Calculated properties

Zn2Mg2Se3Te [P3m1, No. 156]; PET-MAD-S 1.6 (machine-learned potential); c44 15.81 GPa; Hill-averaged Poisson ratio 0.316; isotropic aggregate V_P 4.168 km/s; shear sound speed (polycrystalline) 2.163 km/s; elastic Debye temperature θ_D 243.1 K
ZrTiO4 (zirconium titanate) [R-3m, No. 166]; rigid-ion Morse (force field); G_H 99.00 GPa; E_VRH 263.6 GPa; c11 387.7 GPa; c12 169.1 GPa; c13 222.1 GPa; c33 343.9 GPa; vs experimental value: ZrTiO4 (alloy, Pbcn): Young's modulus = 161 GPa (impulse excitation on ceramics of several porosities)
yttrium scandium indium nitride (YSc2In3N6) [I4mm, No. 107]; DFT (PBEsol); total energy with respect to the P4mm configuration with 40% unlike-atom pairs -4.888 meV/atom
Zn4S3Se [P3m1, No. 156], (11-20) in-plane biaxial strain of +1.5%, no out-of-plane cell relaxation; DFT (PBEsol) (remark: without LO-TO splitting); highest Γ-point phonon frequency 320 cm^-1
indium scandium nitride (InScN2) [P3m1, No. 156]; vdW-DF (remark: doubtful: it includes the strain energy of another functional's geometry); formation energy per atom -1.02 eV/atom
α-tantalum, pressure: 20 GPa; CHGNet 0.3.0 (machine-learned potential); V/N 16.9 Å^3/atom; vs experimental value: Ta (Im-3m) at ambient pressure: volume = 18.06 Å³/atom (diffraction)
Ba-Pb compound BaPb [Cmcm, No. 63], +1.6% biaxial strain parallel to (001); MACE-MPA-0 (machine-learned potential); V/N 43.6 Å^3/atom
AlGa2PAs2 [Imm2, No. 44]; PET-OMat-S (machine-learned potential); elastic Debye temperature θ_D 364.2 K
scandium aluminum indium nitride (Sc2AlInN4) [Pmm2, No. 25]; DFT (PBEsol) (remark: doubtful); hole effective mass (harmonic mean over directions) 0.578 m_0
BaCaZr2O6 [P4/mmm], at 6 GPa; DFT (PBE) (remark: doubtful); hole effective mass (harmonic mean over directions) 1.246 m_0
In2PSb [R3m]; LAK (remark: doubtful); DOS within ~0.2 eV of E_F 0.020 states/eV per atom
tungsten molybdenum oxide (WMoO6) [Pmm2, No. 25], [100] axis strained uniaxially by -1.5%; DFT (PBE); theoretical E_g 0.21 eV
CdSe [P63/mmc]; PET-MAD-S 1.6 (machine-learned potential); E − E_WZ 123.5 meV/atom
sodium lanthanum neodymium oxide (Na2LaNdO4) [I-4m2, No. 119], [110] axis strained uniaxially by +2%; MACE-MPA-0 (machine-learned potential); ΔE vs. the undeformed cell 2.774 meV/atom; σ (uniaxial, tension positive) 2.755 GPa
ZrS2 (zirconium disulfide) [P-3m1, No. 164], -2.25% biaxial strain parallel to (0001); DFT-LDA (remark: doubtful: it includes the strain energy of another functional's geometry); ΔE vs. the undeformed cell 0.834 meV/atom
iron lithium selenide (Fe3Li3Se4) [Cm, No. 8], -1.5% biaxial strain parallel to (001); DFT (PBEsol); V/N 17.4 Å^3/atom
Ti3SeS2 [P-6m2], +1% uniaxial strain along [0001], other dimensions held; DFT (PBE); ΔE vs. the undeformed cell 1.239 meV/atom; σ (uniaxial, tension positive) 2.880 GPa
Ta2CSi [Pmmn, No. 59], pressure: 12 GPa; SCAN; DOS within ~0.2 eV of E_F 0.483 states/eV per atom
GaAlIn3N2As3 [Cm, No. 8]; SevenNet-l3i5 (machine-learned potential); V/N 20.5 Å^3/atom
ZnSe (zinc selenide), +1.5% biaxial strain parallel to (001); Stillinger-Weber (force field); V/N 23.1 Å^3/atom; vs experimental value: unstrained ZnSe (F-43m): volume = 22.55 Å³/atom (diffraction)
ilmenite-type MnGeO3 [R-3], +2% uniaxial strain along [0001]; DFT (PBEsol); V/N 10.6 Å^3/atom; vs experimental value: unstrained MnGeO3 (Pbca): volume = 12.07 Å³/atom (diffraction)
tin germanide (SnGe) [P63mc, No. 186], -1.2% biaxial strain parallel to (11-20); DFT (PBE) (remark: without LO-TO splitting); highest Γ-point phonon frequency 231 cm^-1
copper aluminum germanide (Cu6AlGe) [Pmm2, No. 25], +1% biaxial strain parallel to (100); DFT (PBEsol); V/N 12.2 Å^3/atom
zhangpeishanite (BaFCl), [110] axis strained uniaxially by -0.5%; DFT (PBE); lattice constant a 4.430 Å; c-axis lattice parameter 7.356 Å; volumetric mass density 4.411 g/cc; average distance from each atom to its closest neighbor 2.869 Å; shortest Ba–neighbor distance in the first coordination shell 2.678 Å; first-shell Ba bond distance (max.) 2.678 Å; vs experimental value: unstrained BaFCl (P4/nmm): a = 4.394, c = 7.225 Å (diffraction); unstrained BaFCl (tetragonal, P4/nmm): density = 4.51 g/cm³ (291 K)
PbCl2-type thorium disulfide; DFT (PBEsol); softest optical mode frequency at q = 0 (negative if unstable) 47.65 cm^-1
AlGaNP [P3m1, No. 156]; DFT (PBE); lattice constant a 3.527 Å; c-axis lattice parameter 11.66 Å; volumetric mass density 3.745 g/cc; average distance from each atom to its closest neighbor 2.082 Å
cubic perovskite potassium tantalate; HSE06@PBE; theoretical E_g 3.95 eV; vs experimental value: band gap = 3.5 eV (perovskite)
Mn-Rh-Co-Sn compound MnRhCoSn [F-43m, No. 216], pressure: 15 GPa; DFT (PBEsol) (remark: doubtful); DOS within ~0.2 eV of E_F 0.281 states/eV per atom; spin polarisation in the vicinity of the Fermi level 69.56 %
Ge3Si [C2/m], -3% biaxial strain in the (001) plane; DFT (PBEsol); V/N 21.3 Å^3/atom
SiO2 (silica) [P213, No. 198]; rigid-ion Morse (force field); V/N 14.2 Å^3/atom; vs experimental value: volume = 15.29 Å³/atom (diffraction)
Pt2GeSi [Pmn21, No. 31], -1% biaxial strain parallel to (010); r²SCAN+SOC (remark: doubtful: it includes the strain energy of another functional's geometry); ΔE vs. the undeformed cell 3.921 meV/atom
Ga2PAs [Pmn21], -1% biaxial strain in the (001) plane; r2SCAN meta-GGA (remark: without LO-TO splitting); highest Γ-point phonon frequency 377 cm^-1